PBE0 gives TaLuRa2O6 (No. 166) a calculated minimum direct energy gap of 5.06 eV, a bandgap calculated with spin–orbit coupling (SOC) of 4.91 eV, a volumetric mass density of 9.83 g/cm3 and an energy above the lowest-energy combination of other phases of 46 meV atom⁻¹.

HSE predicts that Al2HgS2 (No. 187) has a calculated minimum direct energy gap of 1.17 eV.

HSE gives CdMgTe4 (No. 148) a calculated minimum direct energy gap of 1.52 eV.

HSE06+D3 predicts that hafnium dibromide (No. 194) has a calculated minimum direct energy gap of 1.97 eV, a volumetric mass density of 8.14 g/cm3 and an energy above the lowest-energy combination of other phases of 12 meV atom⁻¹.

HSE predicts that cubic lanthanum aluminate (No. 221) has a calculated minimum direct energy gap of 5.03 eV, a volumetric mass density of 6.59 g/cm3 and an energy above the lowest-energy combination of other phases of -40 meV atom⁻¹. Experimentally, LaAlO3 (R-3c) has a band gap of 5.6 eV (single crystal, optical measurement). Experimentally, LaAlO3 (pseudocubic perovskite, R-3c) has a density of 6.51 g/cm³ (single crystal, 298 K).

r2SCANh gives Nb2Au3Cu3Se8 (No. 160) a calculated minimum direct energy gap of 1.81 eV, a volumetric mass density of 6.56 g/cm3 and an energy above the lowest-energy combination of other phases of 30 meV atom⁻¹.

HSE gives GaIn4P5 (No. 82) a calculated minimum direct energy gap of 1.58 eV, a bandgap calculated with spin–orbit coupling (SOC) of 1.55 eV, a volumetric mass density of 4.63 g/cm3 and an energy above the lowest-energy combination of other phases of 9 meV atom⁻¹. As measured, Ga0.2In0.8P (alloy, F-43m) has a band gap of 1.54 eV (single crystal, 300 K, direct, absorption).

r2SCANh predicts that GaGeAs (No. 92) has a calculated minimum direct energy gap of 1.48 eV, a bandgap calculated with spin–orbit coupling (SOC) of 1.47 eV, a volumetric mass density of 5.12 g/cm3 and an energy above the lowest-energy combination of other phases of 103 meV atom⁻¹.

HSE predicts that Bi2ZrO4S (P4/mmm) has a calculated minimum direct energy gap of 2.15 eV, a volumetric mass density of 8.49 g/cm3 and an energy above the lowest-energy combination of other phases of 50 meV atom⁻¹.

HSE06+D3 predicts that Sb4O2TeSeS2 (No. 8) has a calculated minimum direct energy gap of 1.24 eV, a bandgap calculated with spin–orbit coupling (SOC) of 1.08 eV, a volumetric mass density of 5.82 g/cm3 and an energy above the lowest-energy combination of other phases of 39 meV atom⁻¹.

r2SCANh gives delafossite CuScO2 (R-3m) a calculated minimum direct energy gap of 3.29 eV, a volumetric mass density of 4.60 g/cm3 and an energy above the lowest-energy combination of other phases of 0 meV atom⁻¹. Experimentally, it has an optical gap of 3.88 eV (3-layer polytype, powder, UV-vis absorption spectra).

HSE gives Be6SiO8 (No. 36) a calculated minimum direct energy gap of 8.65 eV.